Simulation summary

1. tetragonal Fe6ZnGe [P4/mmm, tetragonal], -0.8% (001) biaxial strain: PBEsol calculated VBM–CBM gap 0.00 eV
2. monoclinic ordered Zn0.2Cd0.8S0.2Se0.2Te0.6 [Cm, monoclinic], at the lattice parameters of Mg4ZnSSeTe3: HSE06 calculated VBM–CBM gap 1.41 eV
3. trigonal RbFeO6Cl [P312, trigonal]: HSE06 calculated VBM–CBM gap 3.12 eV
4. orthorhombic GeZr2TiO8 [Cmm2, orthorhombic]: GW (G0W0 from HSE06) calculated VBM–CBM gap 4.32 eV
5. tetragonal ordered In0.8Ga0.2As [I-4, tetragonal]: LDA calculated VBM–CBM gap 0.00 eV [measured: In0.8Ga0.2As (alloy, zinc blende, F-43m): band gap = 0.55 eV (film, 77 K, photoluminescence)]
6. trigonal ordered Rb0.5K0.5Se0.5S0.5 [P3m1, trigonal]: SCAN calculated VBM–CBM gap 1.35 eV
7. monoclinic Ti2MoTe6 [C2/m, monoclinic]: HSE06 calculated VBM–CBM gap 0.00 eV
8. orthorhombic BaAlIn2Ge [Imm2, orthorhombic]: r2SCAN calculated VBM–CBM gap 0.00 eV
9. tetragonal CsTl2NbSe4 [I-42m, tetragonal]: HSE06 calculated VBM–CBM gap 2.89 eV
10. rhombohedral ordered Cd0.25Zn0.75O [R3m, rhombohedral]: HSE06 calculated VBM–CBM gap 1.63 eV [measured: Cd0.25Zn0.75O (alloy, P63mc): band gap = 2.46 eV (film, near-band-edge luminescence)]
11. orthorhombic ordered InP0.25As0.75 [Amm2, orthorhombic]: HSE06 calculated VBM–CBM gap 0.59 eV
12. rhombohedral GaGeS [R-3m, rhombohedral]: HSE06 calculated VBM–CBM gap 0.72 eV
13. orthorhombic ordered Sc0.25Al0.75N [Amm2, orthorhombic], uniaxial strain ε = -1.6% along [010]: HSE06 calculated VBM–CBM gap 4.13 eV
14. monoclinic K2S2O5 [P21/m, monoclinic], -0.75% (001) biaxial strain: PBEsol calculated VBM–CBM gap 3.35 eV
15. rhombohedral ordered MgS0.25Te0.75 [R3m, rhombohedral]: r2SCAN calculated VBM–CBM gap 2.43 eV
16. rhombohedral ordered PbZnS1.5Te0.5 [R3m, rhombohedral]: HSE06 calculated VBM–CBM gap 0.56 eV
17. hexagonal Sr2NI [P63/mmc, hexagonal], at 0.5 gigapascals: rev-vdW-DF2 calculated VBM–CBM gap 1.95 eV
18. cubic LuIrCoIn [F-43m, cubic]: optB86b-vdW calculated VBM–CBM gap 0.00 eV
19. MgTlAs [P4/nmm]: HSE06 calculated VBM–CBM gap 0.28 eV
20. monoclinic MgCdZnO3 [P21/m, monoclinic]: LDA calculated VBM–CBM gap 1.01 eV
21. RuGa2 [Fddd], at 6 GPa: HSE06 calculated VBM–CBM gap 0.63 eV [measured: RuGa2 (Fddd) at ambient pressure: optical gap = 0.85 eV (298 K)]
22. tetragonal MoVFeAl [P4mm, tetragonal], at the lattice parameters of MoMnFeAl: WC calculated VBM–CBM gap 0.00 eV
23. tetragonal Ca3MgRh4N4 [I-42m, tetragonal]: r2SCAN calculated VBM–CBM gap 0.00 eV
24. rhombohedral ordered Mg0.2Zn0.8Se0.4Te0.6 [R3m, rhombohedral]: rev-vdW-DF2 calculated VBM–CBM gap 0.49 eV